Within EAM (force field), monoclinic Co-Pt-Ni compound Co4PtNi8(100) surface (#12) (3.9 Å film) is found to have an E_surf of 2.3 J m⁻².
monoclinic barium lanthanum niobium oxide Ba2LaNbO6 (#12) was studied in HSE06 hybrid DFT, where its calculated max. energy gap near E_F equals 4.640 eV and its calculated electronic gap between occupied and empty levels equals 4.640 eV.
tetragonal strontium manganese germanide SrMnGe(100) surface (#129) (4.0 Å film) was studied in HSE06 hybrid DFT, where its magnetic moment per atom equals 1.4 μB per atom.
trigonal Ca-Cu compound Ca2Cu3 (#164) was studied in r2SCAN meta-GGA, where its density of states N(E) averaged over approximately E_F ± 0.2 eV equals 0.493 states/eV per atom.
Within HSE06 hybrid DFT, Fe replacing Co in tetragonal cobalt platinum oxide CoPtO4 (#109) (1 in 4) is found to have a density of states N(E) averaged over approximately E_F ± 0.4 eV of 0.122 states/eV per atom, a spin polarization near the Fermi level of -91.07 %, a net spin magnetic moment per cell of 5 μB and a largest atomic spin magnetic moment of 1.679 μB.
rhombohedral barium nickel germanide Ba2NiGe (#160) was studied in PET-OMat-S (machine-learned potential), where its average volume per atom equals 37 Å3/atom.
Within HISS+SOC, Te replacing Se (site 2 of 3) in monoclinic HfSe3 (hafnium triselenide) (#11) (1 in 24) is found to have a calculated max. energy gap near E_F of 1.088 eV and a calculated electronic gap between occupied and empty levels of 1.088 eV. Measurements on undoped HfSe3 (ZrSe3 type, P21/m) find an optical gap of 1.02 eV (diffuse reflectance spectroscopy).
A neutral Zr monovacancy in cubic Zr-Cu-Ga compound ZrCuGa (#216) (48-atom cell, from the pure elements) was studied in DFT-LDA (remark: doubtful: it includes the strain energy of another functional's geometry), where its formation energy equals 5.0 eV.
Within HSE06 hybrid DFT, the (110) surface of Mg4La5Al (P4/mmm) (10.9 Å film) is found to have a density of states N(E) averaged over approximately E_F ± 0.2 eV of 0.723 states/eV per atom.
Within mBEEF, tetragonal rubidium potassium magnesium antimonide RbKMg2Sb2 (#99) is found to have an average volume per atom of 33 Å3/atom.
Within r2SCAN meta-GGA, P replacing N in hexagonal scandium indium nitride Sc3InN2 (#194) (6.25% P) is found to have a density of states N(E) averaged over approximately E_F ± 0.4 eV of 0.303 states/eV per atom.
Co replacing Rh in tetragonal Hf-Rh-Ni compound HfRhNi2 (#123) (1 in 8) was studied in r2SCAN meta-GGA, where its unit cell dimension a equals 3.744 angstrom, its length of lattice vector c equals 3.823 angstrom, its mean distance between the dopant and its 12 nearest neighbours equals 2.640 angstrom and its change in average atomic volume equals -0.724 %.
Within DFT (PBEsol), a neutral C monovacancy in hexagonal scandium cobalt carbide ScCo2C (#180) (36-atom cell, from the pure elements) is found to have a formation energy of 2.0 eV.
Zr replacing La in orthorhombic lanthanum gold sulfide LaAuS2 (#57) (1 in 8) was studied in SevenNet-l3i5 (machine-learned potential), where its ΔE_sub equals 2.4 eV.
As replacing O (3-fold site) in orthorhombic copper germanate (1 in 18) was studied in r2SCAN+D3(BJ) (remark: not the ground state; doubtful: the moment doesn't fit the electron count, so bands are partly filled on this k-mesh), where its calculated max. energy gap near E_F equals 0.853 eV and its calculated electronic gap between occupied and empty levels equals 0.000 eV. Measurements on undoped CuGeO3 (orthorhombic chain germanate, Pmma) find a band gap of 3.5 eV (optical absorption).
Within DFT (PBEsol), monoclinic Mg2HfTiP3N (#12) is found to have an average volume per atom of 16 Å3/atom.
Within DFT (PBEsol), P replacing C (site 2 of 6) in trigonal HfNb7C6Si2 (#156) (16.7% P) is found to have a density of states N(E) averaged over approximately E_F ± 0.4 eV of 0.427 states/eV per atom.
A neutral Ta monovacancy (site 1 of 3) in triclinic Ta-W-Mo compound Ta3WMo8 (#1) (24-atom cell, from the pure elements) was studied in PET-OMat-S (machine-learned potential), where its formation energy equals 4.0 eV.
Within r2SCAN+SOC, a neutral native Cu interstitial in tetragonal titanium copper antimonide TiCuSb (#139) (30-atom cell) is found to have a density of states N(E) averaged over approximately E_F ± 0.4 eV of 0.606 states/eV per atom.
Within HSE06 hybrid DFT, Bi6O8S (R-3) is found to have a formation energy from the elements of -1.0 eV per atom.
Within HSE06 hybrid DFT, a neutral Pd monovacancy in hexagonal radium palladium oxide RaPdO3 (#186) (30-atom cell, from the pure elements) (remark: doubtful: it includes the strain energy of another functional's geometry) is found to have a formation energy of 6.9 eV.
Within mTASK, a (001)-oriented surface of tetragonal GaO (gallium monoxide) (#92) (13.5 Å film) is found to have an electron work function of 5.2 eV.
Within HSE06 hybrid DFT, cubic cesium potassium iridium hydride Cs2KIrH6(110) surface (#225) (9.3 Å film) is found to have an E_surf of 0.3 J m⁻².
Zr replacing Sc (next to 4 Ag and 6 Ga) in monoclinic Sc-Ag-Ga compound Sc2AgGa2 (#12) (1 in 12) was studied in MVS, where its density of states N(E) averaged over approximately E_F ± 0.4 eV equals 0.557 states/eV per atom.